Calculated properties

BiNdLaO₂ [P4/mmm, No. 123] by GGA-PBEsol -> lattice constant a 3.977 Å, lattice constant c 13.94 Å, density 7.896 g/cm³, mean distance to the nearest neighbour 2.575 Å
α-CF4 [C2/c], at 2 GPa by HSE06+D3 -> lattice constant a 8.121 Å, lattice constant b 4.051 Å, lattice constant c 7.873 Å, density 2.576 g/cm³, mean distance to the nearest neighbour 1.324 Å, shortest distance from C to its first shell of neighbours 1.323 Å; vs experimental value: CF4 (C2/c): a = 8.435, b = 4.32, c = 8.48 Å (diffraction, on the paper's own axes)